First-principles data

Hg1 Pb3 Te4 (No. 12) | MGGAC | calculated smallest valence-to-conduction band gap at the same k-point 0.876 eV
Ca6 Se8 Zr1 (No. 225), (111) in-plane biaxial strain of +1.2% | DFT (LDA) | calculated smallest valence-to-conduction band gap at the same k-point 1.536 eV
Ba2 Bi3 P1 Zn4 (No. 21), (001) in-plane biaxial strain of -1.5% | hybrid DFT (HSE06) | half-trace of the in-plane stress tensor (compression negative) -1.704 GPa
Pt5 V1 (No. 65) | DFT (r2SCAN) | ΔEf -0.39 eV per atom
Ag1 W3 (No. 71) | r²SCAN+rVV10 (remark: doubtful: it includes the strain energy of another functional's geometry) | ΔEf 0.61 eV per atom
Ga1 In1 O6 Sn1 Sr1 (No. 146) | DFT (r2SCAN) | electron effective mass m* 0.25 m_0
Al2 Ti3 Zn1 (No. 123) | DFT (LDA) | average DOS within approximately ±0.4 eV of the Fermi level 0.894 states/eV per atom
ScVO4 (scandium orthovanadate) (No. 63) | PET-OMAD-S (machine-learned potential) (remark: without LO-TO splitting) | top zone-centre optical mode 921 cm⁻¹ [experiment: ScVO4 (I41/a): highest zone-centre phonon = 826.1 cm⁻¹ (powder, Raman)]
ordered Sn0.5Ge0.5O2 (No. 65) | GW (G0W0 from HSE06) | calculated smallest valence-to-conduction band gap at the same k-point 3.673 eV
Al1 Ni4 Y1 (No. 65) | PET-OMat-S (machine-learned potential) | K0 140 GPa
SnHg2MgTe4 (I-4) | MACE-MPA-0 (machine-learned potential) | average volume per atom 39.4 Å3/atom
CdGeN2 (cadmium germanium nitride) (No. 160) | RPA@r²SCAN | ΔEf 0.27 eV per atom